Computed values

DFT-PBEsol predicts that B1 barium sulfide has a mean electronic relative permittivity of 4.997, a long-wavelength refractive index (mean over directions) of 2.235 and a birefringence (extraordinary less ordinary index) of 0.000. Experiment gives it an electronic permittivity of 4.64 (rock-salt) and a refractive index of 2.16 (at 590 nm).
DFT-PBE predicts that CsK$_{3}$Br$_{4}$ (Im$\bar{3}$m, #229) has a mean electronic relative permittivity of 2.845, a long-wavelength refractive index (mean over directions) of 1.687 and a birefringence (extraordinary less ordinary index) of 0.000.
DFT-PBE gives Li$_{2}$BrCl (P4/mmm, #123) a mean electronic relative permittivity of 3.173, a long-wavelength refractive index (mean over directions) of 1.781 and a birefringence (extraordinary less ordinary index) of -0.008.
DFT-PBE predicts that YScAlN$_{3}$ (C2/c, #15) (remark: doubtful) has a mean electronic relative permittivity of 9.047.
DFT-r2SCAN gives KTlO (C2/m, #12) a mean electronic relative permittivity of 4.619 and a long-wavelength refractive index (mean over directions) of 2.149.
DFT-PBEsol predicts that Mg$_{2}$SnSiN$_{4}$ (Pc, #7) has a mean electronic relative permittivity of 5.153.
DFT-PBEsol predicts that Li$_{2}$BaCaH$_{6}$ (Fm$\bar{3}$m, #225) has a mean electronic relative permittivity of 5.462, a long-wavelength refractive index (mean over directions) of 2.337 and a birefringence (extraordinary less ordinary index) of 0.000.
DFT-PBEsol gives CdMg$_{3}$O$_{4}$ (Pm, #6) a mean electronic relative permittivity of 3.610 and a long-wavelength refractive index (mean over directions) of 1.900.
DFT-PBEsol predicts that Sr$_{2}$TiSnO$_{6}$ (I4/m, #87) has a mean electronic relative permittivity of 4.984, a long-wavelength refractive index (mean over directions) of 2.232 and a birefringence (extraordinary less ordinary index) of 0.018.
DFT-PBE gives elpasolite cesium silver antimony chloride a mean electronic relative permittivity of 4.690, a long-wavelength refractive index (mean over directions) of 2.166 and a birefringence (extraordinary less ordinary index) of 0.000.
DFT-PBE gives CdMg$_{3}$Se$_{4}$ (P$\bar{4}$3m, #215) a mean electronic relative permittivity of 5.208, a long-wavelength refractive index (mean over directions) of 2.282 and a birefringence (extraordinary less ordinary index) of 0.000.
PBE+D3(BJ) predicts that CaMg$_{3}$Cl$_{8}$ (C2/m, #12) has a mean electronic relative permittivity of 2.868 and a long-wavelength refractive index (mean over directions) of 1.694.
DFT-PBE gives YF3 (Pm-3m) a mean electronic relative permittivity of 1.966, a long-wavelength refractive index (mean over directions) of 1.402 and a birefringence (extraordinary less ordinary index) of 0.000. Experiment gives YF3 (Pnma) an electronic permittivity of 2.453 (along c, 295 K, polarized infrared reflectance) and a refractive index of 1.46 (at 2500 nm).
PBE+D3(BJ) predicts that CsKB$_{6}$H$_{6}$ (F$\bar{4}$3m, #216) has a mean electronic relative permittivity of 2.850, a long-wavelength refractive index (mean over directions) of 1.688 and a birefringence (extraordinary less ordinary index) of 0.000.
DFT-r2SCAN predicts that BiOBr (Pnma) has a mean electronic relative permittivity of 5.745 and a long-wavelength refractive index (mean over directions) of 2.397. When BiOBr (layered BiOBr, P4/nmm) is measured, the refractive index is 2.2 (nanostructure, at 1550 nm, in the basal plane, spectral ellipsometry).
DFT-PBEsol gives Y2Sc2In2GaN7 (Imm2) (remark: doubtful) a mean electronic relative permittivity of 9.966 and a long-wavelength refractive index (mean over directions) of 3.157.
DFT-PBEsol predicts that Li$_{3}$In$_{2}$CoO$_{6}$ (C2/m, #12) (remark: doubtful) has a mean electronic relative permittivity of 5.188 and a long-wavelength refractive index (mean over directions) of 2.278.
DFT-PBEsol gives Al$_{3}$GaP$_{4}$ (P$\bar{4}$3m, #215) a mean electronic relative permittivity of 8.893, a long-wavelength refractive index (mean over directions) of 2.982 and a birefringence (extraordinary less ordinary index) of 0.000.
DFT (LDA) gives AlGaN$_{2}$ (P4/mmm, #123) (remark: doubtful) a mean electronic relative permittivity of 6.555 and a long-wavelength refractive index (mean over directions) of 2.560. Measurements on Al0.5Ga0.5N (alloy, P63mc) find an electronic permittivity of 4.4 (film, in the basal plane, infrared ellipsometry).
DFT-PBEsol gives zirconium titanate (Pmc2$_{1}$, #26) a mean electronic relative permittivity of 3.821 and a long-wavelength refractive index (mean over directions) of 1.955. When ZrTiO4 (Pbcn) is measured, the refractive index is 2.2 (film, at 500 nm).
DFT-PBE gives α-cadmium indium selenide (remark: doubtful) a mean electronic relative permittivity of 7.680 and a long-wavelength refractive index (mean over directions) of 2.771.
DFT-PBEsol predicts that Ca$_{4}$F$_{6}$BrCl (Pm, #6) has a mean electronic relative permittivity of 2.621.
PBE+D3(BJ) predicts that ZrMoTeO$_{8}$ (P3m1, #156) has a mean electronic relative permittivity of 3.805, a long-wavelength refractive index (mean over directions) of 1.951 and a birefringence (extraordinary less ordinary index) of -0.138.
DFT-PBE predicts that BaPb$_{2}$Zr$_{2}$TiO$_{9}$ (P3m1, #156) has a mean electronic relative permittivity of 6.247, a long-wavelength refractive index (mean over directions) of 2.499 and a birefringence (extraordinary less ordinary index) of -0.091.